Crystal; Space group; System; expt.; Method; Result
1T-GeI2; -; -; band gap = 2.59 eV (optical measurement); HSE; calculated band gap 2.6 eV
LiMn(O2)(PO4); C2/m; -; -; r²SCAN+U; "density 3.30 g/cm³; energy above competing phases 118 meV/atom; states at Fermi level 0.10 per eV per atom"
RhO(OH); Pmn2_1; -; -; r²SCAN+D4; energy of formation -1.0 eV per atom
LaBe2H7; Pa-3; -; -; HSE; calculated least direct gap 4.60 eV
AgMoO2F4; P-1; -; -; r²SCAN+U; "largest atomic moment 0.51 μB; magnetisation 0.00 T; lead of parallel spins over the best other order -39 meV per magnetic atom"
GdScTa2B6; Pmn2_1; -; -; r²SCAN; volume 11 Å³ per atom
GaMoF4; I4_1md; -; -; a study of an altermagnet's splitting in HSE06 (with r²SCAN+U's k-mesh correction); mean altermagnetic splitting in HSE06 0.039 eV
CeIrGe; Pnma; -; -; r²SCAN; net moment 0.3 μB per atom
Co3V2O8; R-3m; transition: Curie; Co3V2O8 (kagomé staircase, Cmce): Curie-Weiss temperature = 14 K; r²SCAN+U fit to orders; "Curie-Weiss temperature by the fit to orders 27 K; magnon bandwidth by the fit to orders 9 meV; spin-wave stiffness by the fit to orders 4 meV Å²"
SrAs2O6; P-31m; -; -; r²SCAN; "shear modulus 66 GPa; Young's modulus 168 GPa"
NaNb(AsO4)2; C2/m; -; -; r²SCAN+rVV10; energy above competing phases 52 meV/atom
Ni5Ga3; Cmmm; -; -; PBEsol+DMFT at 600 K with a fixed double counting, paramagnetic; "paramagnet's gap by DMFT 0.0 eV; mass enhancement by DMFT 1.4; electronic heat capacity coefficient γ by DMFT, per formula unit 12.8 mJ/(mol K²); largest instantaneous local moment along one axis by DMFT 1.00 μB; paramagnet's largest lasting local moment along one axis by DMFT 0.1 μB"